Computed values

Q: What does r²SCAN+D4 give for Ag8SnSe6 (Pmn21) (remark: it relaxed far from the starting structure)?
A: The volume per atom is 22.7 Å³ per atom.
As measured, Ag8SnSe6 (Pmn21) has a volume of 22.80 Å³/atom (diffraction).

Task: estimate the rVV10 result for antifluorite dipotassium selenide.
Answer: volume per atom 37.6 Å³ per atom
In the lab, it shows a volume of 37.69 Å³/atom (diffraction).

Task: estimate the DFT (PBEsol) result for monoclinic CsSbS$_2$ (P2$_1$/c).
Answer: volume per atom 31.6 Å³ per atom
When it is measured, the volume is 32.64 Å³/atom (diffraction).

Task: estimate the revPBE result for Sr3Cu2Sc2O5S2 (I4/mmm).
Answer: volume per atom 16.1 Å³ per atom
Measurements on it find a volume of 15.42 Å³/atom (diffraction).